{"compound": "NiAsP", "space_group": "P21/c, #14", "method": "r²SCAN", "density ρ [g/cm3]": 6.08, "energy relative to the most stable decomposition products [meV per atom]": 17, "atomisation energy per atom [eV/atom]": 3.98, "Fermi-level density of states [per eV per atom]": 0.30}
{"compound": "AlB2-type thorium disilicide", "measured": "volume 19.35 Å³/atom (diffraction)", "method": "PBE", "atomic volume [Å^3/atom]": 20}
{"compound": "Sr2CoMnO6", "space_group": "P4/mmm, #123", "method": "r²SCAN+U", "density ρ [g/cm3]": 5.71, "energy relative to the most stable decomposition products [meV per atom]": 66, "Fermi-level density of states [per eV per atom]": 0.30}
{"compound": "HfO2: the (−111) surface of monoclinic HfO2 with 1 N and 3 H added, and 2 O removed, structure b3605b", "method": "r²SCAN", "energy relative to the starting structure [eV]": -2.31}
{"compound": "BaLaAl4H", "space_group": "P3m1, #156", "method": "r²SCAN", "density ρ [g/cm3]": 3.79, "atomisation energy per atom [eV/atom]": 3.66, "Fermi-level density of states [per eV per atom]": 0.327}
{"compound": "TbAl2C2H", "space_group": "R-3m", "method": "r²SCAN", "atomic volume [Å^3/atom]": 12}
{"compound": "Ba2PdPt", "space_group": "Fm-3m, #225", "method": "PBE", "density ρ [g/cm3]": 8.26, "energy relative to the most stable decomposition products [meV per atom]": 84, "atomisation energy per atom [eV/atom]": 3.85, "Fermi-level density of states [per eV per atom]": 0.11}
{"compound": "CaRuZnH6", "space_group": "F-43m", "method": "PBEsol", "remark": "without LO-TO splitting", "maximum zone-center phonon frequency (no LO-TO splitting) [cm^-1]": 1910}